ordered Ba2MgSb1.5As0.5 [Cm, monoclinic] by GGA-PBEsol => Debye temperature from elastic constants 199.5 K, m_h* (harmonic average over directions) 0.335 mₑ
BaYAgTe3 [Cmcm, orthorhombic] by r²SCAN (remark: without LO-TO splitting) => highest Γ-point phonon frequency 160 cm⁻¹
Sc2S3 [Immm, orthorhombic] by DFT-LDA (remark: without LO-TO splitting) => highest Γ-point phonon frequency 337 cm⁻¹
AlB2 [P6/mmm, hexagonal] by DFT-LDA (remark: without LO-TO splitting) => highest Γ-point phonon frequency 1008 cm⁻¹; vs measured: highest zone-centre phonon = 980 cm⁻¹ (hexagonal AlB2-type, Raman scattering)
LaAuAs [P3m1, trigonal] by r²SCAN => ΔE_f -1.12 eV atom⁻¹
Zr2Sb [I4/mmm, tetragonal] by HSE => cell volume per atom 22.4 Å^3/atom
Ba2BiSbO2Te3 [Cm, monoclinic] by r²SCAN => crystallographic density D_x 6.189 g/cm^3, average nearest-neighbor distance 2.528 Å, lattice parameter a 14.62 Å, b-axis lattice constant 4.380 Å, lattice parameter c 10.10 Å, conventional unit-cell parameter β 122.2 degrees
BeZn4Se4Te [Imm2, orthorhombic] by r²SCAN => crystallographic density D_x 5.230 g/cm^3, average nearest-neighbor distance 2.426 Å, lattice parameter a 3.998 Å, b-axis lattice constant 3.998 Å, lattice parameter c 28.37 Å, Be-site bond length averaged over the 4 nearest neighbours 2.316 Å
Ru3Ir [Pmm2, orthorhombic] by MACE-MPA-0 (machine-learned potential) => cell volume per atom 14.0 Å^3/atom
ordered Nb0.5Ta0.5Ru2 [Amm2, orthorhombic] by r²SCAN => mean interatomic distance between ruthenium and its 8 nearest neighbouring atoms 2.750 Å
Ca3SiO5 [P-43m, cubic] by M05 => calculated E_gap 6.05 eV
BaSe3 [P-421m] by r²SCAN => lowest optical phonon frequency at Γ (imaginary shown as negative) 57.74 cm⁻¹, average ε_∞ 6.966, mean long-wavelength refractive index 2.639
B2 AuMg [Pm-3m], +1.5% biaxial strain in the (001) plane by SOGGA => cell volume per atom 17.2 Å^3/atom; vs measured: unstrained AuMg (Pm-3m): volume = 17.48 Å³/atom (diffraction)
MgLaY [I4mm, tetragonal], strained +1.12% in shear between [110] and [001] by HSE => calculated E_gap 0.00 eV
C5Si3 [Cm, monoclinic] by HSE => lowest optical phonon frequency at Γ (imaginary shown as negative) 283.6 cm⁻¹
RbCsMgCl4 [I4mm, tetragonal] by r²SCAN+D3(BJ) (remark: doubtful: it includes the strain energy of another functional's geometry) => ΔE_f -2.32 eV atom⁻¹
MgZr3N [Pmmm, orthorhombic], -2.4% (100) biaxial strain by GGA-PBEsol => calculated E_gap 0.00 eV
TiNb2CN2 [Cm, monoclinic] by GGA-PBEsol => intrinsic resistivity at 300 K 38.3 micro-ohm cm
PtAl5 [P-3m1, trigonal] by PET-OMat-S (machine-learned potential) => lowest optical phonon frequency at Γ (imaginary shown as negative) 57.12 cm⁻¹
Mg5Si [P-62m, hexagonal] by r²SCAN => direction-averaged Drude plasma frequency 6.008 eV, in-plane Drude plasma frequency 5.659 eV, c-axis unscreened plasma energy 6.652 eV, bulk resistivity × MFP, directional mean 14.23 10⁻¹⁶ Ω m², resistivity–mean free path product in the basal plane 16.23 10⁻¹⁶ Ω m², ρ_0 × λ (∥ c) 11.42 10⁻¹⁶ Ω m²
GaAl3PNAs2 [Cm, monoclinic] by HSE12 => calculated E_gap 0.78 eV
Nb2Co3Ni3 [C222] by MS0 => ΔE_f -0.26 eV atom⁻¹
NiPtPd8Bi2 [C2/m, monoclinic], at a pressure of 4.5 GPa by PET-MAD-S 1.6 (machine-learned potential) => lowest optical phonon frequency at Γ (imaginary shown as negative) 69.12 cm⁻¹
ordered Cd0.2Zn0.8S [R3m, rhombohedral] by Stillinger-Weber (force field) => cell volume per atom 20.7 Å^3/atom